{"formula": "(111)-oriented LaRh3Ge surface", "sg": "P4mm, #99", "xc": "learned potential, on a structure that it relaxed and DFT didn't", "adsorption energy of C by a learned potential, which relaxed the structure [eV]": 1.34}
{"formula": "Sr2CoO4", "sg": "I4/mmm", "xc": "DFT-r2SCAN", "volume [Å³ per atom]": 13}
{"formula": "4 µm, 2 × 10¹⁵ cm⁻³ doped 4H-Al3GaN4 epilayer", "xc": "DFT-PBEsol", "energy above the binaries [meV per atom]": 12.8}
{"formula": "EuBe2As2", "sg": "P-3m1, #164", "xc": "r2SCAN+rVV10", "volume [Å³ per atom]": 18}
{"formula": "Ca3AsN", "sg": "Im-3, #204", "xc": "HISS", "calculated band gap by HISS [eV]": 2.05, "calculated excess of the least direct gap over the band gap by HISS [eV]": 0.00}
{"formula": "calcium imide (CaNH)", "sg": "P4/nmm, #129", "xc": "DFT-r2SCAN", "density [g/cm³]": 2.37, "energy above competing phases [meV/atom]": 142, "cohesive energy [eV/atom]": 3.85}
{"formula": "Li3TcO5", "sg": "P21/m", "xc": "DFT-HSE06", "calculated band gap [eV]": 2.9}
{"formula": "BaAsSe3", "sg": "P21/c", "xc": "DFT-HSE06", "calculated band gap [eV]": 2.4}
{"formula": "(01-15)-oriented Mg3Ti2O5 surface", "sg": "R-3m, #166", "xc": "DFT-r2SCAN", "remark": "may be polar", "surface energy [J/m²]": 1.6}
{"formula": "skippenite (Bi2TeSe2)", "sg": "R-3m, #166", "xc": "HSE06+D3", "energy of formation [eV per atom]": -0.3, "observed": "formation enthalpy = -128 kJ/mol"}
{"formula": "SiO2 of TON topology incorporating 0 CH2 bridging units", "xc": "r2SCAN-D4", "stiffness under even strain [GPa]": 20.8, "binding of H2O [kJ/mol]": 34.1}
{"formula": "(001)-oriented LaY surface", "sg": "P4/nmm, #129", "xc": "DFT-PBE", "surface energy [J/m²]": 0.8}
{"formula": "Na3ErCl6", "sg": "P21/c", "xc": "DFT-HSE06", "remark": "4f levels left out", "calculated least direct gap [eV]": 6.83}
{"formula": "thallium tetrafluoroaluminate (TlAlF4)", "sg": "I4/mcm, #140", "xc": "DFT-r2SCAN", "energy of formation [eV per atom]": -3.3}
{"formula": "CaMn4Al8", "sg": "I4/mmm, #139", "xc": "DFT-r2SCAN", "largest atomic moment [μB]": 2.83, "magnetisation [T]": 0.00, "size of the spin polarisation at Fermi level [%]": 0.0, "lead of parallel spins over the best other order [meV per magnetic atom]": -15}
{"formula": "Sr2ZnO2Cl2", "sg": "I4/mmm, #139", "xc": "DFT-r2SCAN", "binding energy of a hydrogen-like donor [meV]": 68.78, "orbital radius of a hydrogen-like donor [Å]": 9.6, "static permittivity that screens a point charge": 11.1}
{"formula": "(331)-oriented Ba2Ru surface", "sg": "Fm-3m, #225", "xc": "r2SCAN+rVV10", "remark": "perhaps lowered by a distortion", "surface energy [J/m²]": 0.4}
{"formula": "AcSi2P2N7", "sg": "Pmn21, #31", "xc": "DFT-HSE06", "calculated band gap [eV]": 5.5}
{"formula": "HgZn2F6", "sg": "P-31m", "case": "(10-11) surface, against: GaN", "xc": "band alignment in G0W0 (on r2SCAN's bands)", "ionisation energy by G0W0 [eV]": 10.48, "electron affinity by G0W0 [eV]": 5.00, "barrier for electrons from GaN by G0W0 [eV]": -1.53, "barrier for holes from GaN by G0W0 [eV]": 3.46, "limiting barrier from GaN by G0W0 [eV]": -1.53}
{"formula": "Cl|Si4|NC at +1% strain with 24.5×10¹² holes per cm²", "xc": "DFT-r2SCAN", "Stark shift of the gap [meV]": -33}
{"formula": "(010)-oriented TlSbO2 surface", "sg": "C2/c, #15", "xc": "r2SCAN+rVV10", "semilocal ionisation energy [eV]": 4.64, "semilocal electron affinity [eV]": 3.30}
{"formula": "rock salt sodium chloride", "xc": "DFT-r2SCAN", "volume [Å³ per atom]": 22, "observed": "volume = 22.42 Å³/atom (295 K, diffraction)"}
{"formula": "Ba4ScRh5", "sg": "Cmmm, #65", "xc": "DFT-r2SCAN", "volume [Å³ per atom]": 28}
{"formula": "Hf2TiO3", "sg": "P-62m", "xc": "DFT-r2SCAN", "energy of formation [eV per atom]": -2.8}